{"formula": "C8H12N4", "sg": "P-1", "xc": "HSE06+D3", "lattice constant a [Å]": 5.303, "lattice constant b [Å]": 6.084, "lattice constant c [Å]": 7.513, "density [g/cm³]": 1.203, "mean distance to the nearest neighbour [Å]": 1.143, "shortest distance from C to its first shell of neighbours [Å]": 1.088, "measured": "a = 5.422, b = 6.157, c = 7.628 Å (183 K, X-ray diffraction, on the paper's own axes)"}
{"formula": "BaZnCd6", "sg": "P4/mmm", "case": "biaxially strained by -1% in the (110) plane", "xc": "HSE06 hybrid DFT", "density of states within about 0.2 eV of the Fermi level [states/eV per atom]": 0.435, "energy relative to the unstrained cell [meV/atom]": 1.354, "mean in-plane stress, positive in tension [GPa]": -0.736}
{"formula": "ScRhSnAl4", "sg": "P4/mmm", "case": "biaxially strained by -0.5% in the (100) plane", "xc": "DFT (PBEsol)", "density of states within about 0.2 eV of the Fermi level [states/eV per atom]": 0.338, "energy relative to the unstrained cell [meV/atom]": 0.625, "mean in-plane stress, positive in tension [GPa]": -1.147}
{"formula": "ZrPt2Se6", "sg": "C2/m", "case": "biaxially strained by +1.2% in the (001) plane", "xc": "vdW-DF-C09", "theoretical smallest direct gap [eV]": 0.663}
{"formula": "Ba2FeCu3Ga10", "sg": "Cm", "xc": "GAM", "density of states within about 0.4 eV of the Fermi level [states/eV per atom]": 0.411}
{"formula": "SrAu4Sn", "sg": "F-43m", "xc": "BEEF-vdW", "shear modulus (Hill average) [GPa]": 19.21, "Young's modulus (Hill average) [GPa]": 52.66, "elastic constant C11 [GPa]": 87.14, "elastic constant C12 [GPa]": 58.21, "elastic constant C44 [GPa]": 23.23, "Poisson's ratio (Hill average)": 0.371}
{"formula": "nickel monoxide", "sg": "R-3m", "case": "+0.75% [1-100] uniaxial strain", "xc": "HSE06 hybrid DFT", "remark": "doubtful", "hole mass (harmonic mean over directions) [m_e]": 0.895, "measured": "unstrained NiO (rocksalt, Fm-3m): hole mass = 6 m_e"}
{"formula": "Pt5AgSi", "sg": "P4/mmm", "xc": "SG4", "energy of formation [eV per atom]": -0.28}